Computed values

Fe1 Zr2 [I4/mcm, No. 140], (101) surface plane, 4.2 Å thick layer by GGA-PBEsol => surface energy 1.90 J/m²
ordered BaZr$_{0.5}$Hf$_{0.5}$O$_{3}$ [Fm-3m, No. 225] by GGA-PBE => mean electronic relative permittivity 4.729, long-wavelength refractive index (mean over directions) 2.175, birefringence (extraordinary less ordinary index) 0.000
α-TiNI [Pmmn], sheet, 1 layer by PET-OMat-S (machine-learned potential) (remark: doubtful: it includes the strain energy of another functional's geometry) => energy of formation -1.25 eV per atom
ordered Si$_{0.375}$Ge$_{0.625}$ [P1, No. 1] by PET-OMAD-S (machine-learned potential) => energy of mixing from Si and Ge in the Ia-3 structure 14.35 meV/atom
ordered In$_{0.5}$Al$_{0.5}$N [Pmc2$_{1}$, No. 26], (010) surface plane, 17.4 Å thick layer by HSE06@PBE => computed smallest direct gap 2.109 eV [experiment: In0.5Al0.5N (alloy, wurtzite, P63mc): optical gap 2.56 eV (film, sputtered on sapphire, degenerate n-type 10^20-10^21 cm-3, Burstein-Moss shifted)]
Bi1 Sb3 Se3 Te3 [Cm, No. 8], neutral missing Se atom (site 2 of 3), 30-atom simulation cell by PBE+D3(BJ) => mean outward shift of the defect site's first shell of neighbours -0.103 Å, largest shift of a host atom 0.125 Å
InTe [R3m] by LDA => computed gap between filled and empty levels 0.155 eV
Al1 Cu1 [R-3m, No. 166], Pt-on-Cu substitution, on 1 of 16 sublattice sites by GGA-PBEsol => substitution energy -1.56 eV
RuPdGe2 [Pmn21], (010) surface, 11.6 Å film by HSE03 => computed band gap 0.00 eV
Pb3 S2 Se1 [P-3m1, No. 164], Al-on-Pb substitution (site 1 of 4), on 1 of 18 sublattice sites by GGA-PBEsol => lattice constant a 4.188 Å, lattice constant c 20.51 Å, mean distance from the doped site to its 6 nearest neighbours 2.577 Å, change in volume per atom -2.029 %
Mo1 Te2, As-on-Te substitution in a sheet, 4.17% As-doped by r²SCAN (remark: doubtful) => work function 5.10 eV
Ag1 Cu1 In2 Te4 [I-4, No. 82], Pb-on-In substitution (site 1 of 2), on 1 of 8 sublattice sites by GGA-PBE => substitution energy 0.77 eV
Co4 Gd1 Ni1 [Cmmm, No. 65] by GGA-PBEsol => mean distance from Co to its 6 nearest neighbours 2.383 Å
Ti3CoNi2GeSi2 [Pm] by GGA-PBE => volume 13.4 Å³ per atom
InAlSb2 [I-42d] by PBE+D3(BJ) => shear modulus (Hill average) 24.96 GPa, Young's modulus (Hill average) 63.81 GPa, elastic constant C11 70.56 GPa, elastic constant C12 36.64 GPa, elastic constant C13 36.80 GPa, elastic constant C33 70.44 GPa
Al1 La1 O3 [I4/mcm, No. 140], (100) surface plane, 8.1 Å thick layer by HSE06@PBE => ionization potential 7.27 eV
Ge2 Ni1 Pd2 Ru1 [P-4m2, No. 115] by MACE-MPA-0 (machine-learned potential) => lowest optical phonon at the zone centre (negative if imaginary) 73.08 cm⁻¹
Mg1 O6 V2 [C2/m, No. 12], (110) surface plane, 13.0 Å thick layer by LDA => ionization potential 7.66 eV
H1 Li4 N1 [I4$_{1}$/a, No. 88] by r²SCAN => lattice constant a 4.832 Å, lattice constant c 9.833 Å, density 1.238 g/cm³, mean distance to the nearest neighbour 1.940 Å, shortest distance between two atoms 1.926 Å [experiment: a = 4.877, c = 9.877 Å (293 K, diffraction)]
Zr2W2C3 [R3m], neutral C vacancy (site 1 of 3), 28-atom cell, from the pure elements by r²SCAN => defect formation energy 1.92 eV
Bi2 Br3 Ga1 La1 [P4/mmm, No. 123] by r²SCAN => energy of formation -0.75 eV per atom
O5 Ta2 [Cmmm, No. 65], (110) surface plane, 11.0 Å thick layer by PBE0@PBE => computed smallest direct gap 5.535 eV [experiment: bulk O5 Ta2 (Amm2): band gap 4.0 eV (powder, diffuse reflectance)]
Ge1 Li2 O6 W1 [R-3, No. 148], (11-20) surface plane, 7.6 Å thick layer by HSE06@PBE => ionization potential 8.64 eV
Hf1 Se4 Ta1 [C2/m, No. 12] by PBE+D3(BJ) => lattice constant a 13.66 Å, lattice constant b 3.561 Å, lattice constant c 6.197 Å, density 8.338 g/cm³, mean distance to the nearest neighbour 2.613 Å, β of the conventional cell 116.8 °